First-principles data

## Ra5N3 (C2/m)
r2SCAN+rVV10 results
shear modulus: 12 GPa
Young's modulus: 30 GPa

## trigonal Hf3CsB9 (P-3m1)
r2SCAN results
density: 5.46 g/cm³
energy above competing phases: 199 meV/atom
cohesive energy: 6.35 eV/atom
states at Fermi level: 0.25 per eV per atom

## monoclinic Bi2Rh, (001) facet
r2SCAN results
work function: 4.3 eV

## hexagonal BaGe4O9 (barium tetragermanate) (P-6c2)
r2SCAN results
density: 4.78 g/cm³
energy above competing phases: 22 meV/atom
cohesive energy: 5.16 eV/atom
observed: BaGe4O9 (hexagonal): density 5.09 g/cm³

## tetragonal Al4BeTl4Si2S13 (I-4c2)
r2SCAN results
bulk modulus: 17 GPa

## triclinic SnGa7Cu16B8PS31 (P1)
r2SCANh results
energy of formation: -0.6 eV/atom

## monoclinic ZrTl2S3 (P2_1/m)
HSE06 results
calculated band gap: 1.4 eV

## orthorhombic Sr6GeAsN2 (Pmn2_1)
r2SCAN results
shear modulus: 25 GPa
Young's modulus: 63 GPa

## hexagonal Ti (titanium) (P6/mmm)
r2SCAN results
bulk modulus: 106 GPa
observed: bulk modulus 111 GPa (polycrystal, resonant ultrasound)

## orthorhombic InSbSe3 (Pnma), (001) facet
r2SCAN+rVV10 results
surface energy: 0.2 J/m2

## monoclinic AsO (arsenic monoxide) (P2_1/c)
r2SCAN+rVV10 results
net moment: 0.0 μB/atom

## Na2Ba2(O2)3 (P21/c)
HSE06 results
calculated least direct gap: 4.92 eV
calculated band gap with spin-orbit coupling: 4.81 eV

## monoclinic RhFe3Zn2O8 (Cm)
r2SCAN+U results
free energy of adsorbed OH: -0.23 eV
overpotential of oxygen evolution: 0.57 V
free energy of the step from OH to O: 1.57 eV

## orthorhombic WTaMn2N4 (Pmmn), Vac_N⁰ defect, N-rich
r2SCAN results
defect formation energy: 1.9 eV

## Ca2BeSb2 (I-42d)
r2SCANh results
calculated band gap: 0.9 eV

## NaLi9Pt7As4 (P-6)
r2SCAN+rVV10 results
energy of formation: -0.5 eV/atom

## triclinic In3AuO6 (P-1)
HSE06 results
calculated least direct gap: 2.94 eV

## Mg4NiV3P16O48 (P-1), (11-1) surface
r2SCAN+U results
surface energy: 1.2 J/m2

## monoclinic Li8Ge2TeSe7 (Pm)
HSE06 results
calculated band gap: 2.7 eV

## monoclinic TlGeCl3 (P2_1/m)
HSE06 with spin-orbit coupling where it matters, averaged at 300 K, over all directions results
mean hole mass in HSE06: 1.73 mₑ

## monoclinic Sn3Li2Br8 (C2/m)
HSEsol results
calculated least direct gap: 3.01 eV
calculated band gap with spin-orbit coupling: 2.96 eV
density: 4.09 g/cm³
energy above competing phases: 46 meV/atom

## triclinic Sb2O8STe (P-1)
HSE06 results
calculated least direct gap: 4.89 eV

## hexagonal Ga2GeO5 (P6/m)
r2SCAN results
volume: 14 Å³/atom

## tetragonal GaHg2CuS4 (I-4), (110) facet
r2SCAN results
surface energy: 0.5 J/m2

## rhombohedral Th5Ac3O14 (R-3m)
r2SCAN results
remark: the magnetic order is undecided
net moment: 0.0 μB/atom

## Ba2Si (Pnma)
PBEsol results
density: 4.62 g/cm³
energy above competing phases: -3 meV/atom
states at Fermi level: 0.03 per eV per atom

## trigonal BiHf4Mg32N3 (P-3m1), (0001) facet
RPBE results
adsorption energy of Cl by RPBE: -0.56 eV
adsorption energy of OH by RPBE: -1.09 eV
adsorption energy of Cl less that of OH by RPBE: 0.53 eV

## orthorhombic Pa2BaO6 (Pnma)
r2SCAN, of the electrons alone, at long wavelengths results
birefringence: 0.069
refractive index: 2.041

## tetragonal Sn8Zn8Au7Ir (P-42m)
r2SCAN results
shear modulus: 20 GPa
Young's modulus: 57 GPa

## Cs2UO4 (Pnma)
HSE06 results
calculated band gap: 3.9 eV

## LiMnPO4 (I212121)
r2SCAN+U results
largest atomic moment: 4.11 μB
magnetisation: 0.00 T
lead of parallel spins over the best other order: -6 meV per magnetic atom
observed: LiMnPO4 (olivine, Pnma): ordered moment 5.2 μB (for Mn, neutron diffraction)

## triclinic Ni(NO3)2 (nickel(II) nitrate) (P-1)
PBEsol results
net moment: 0.0 μB/atom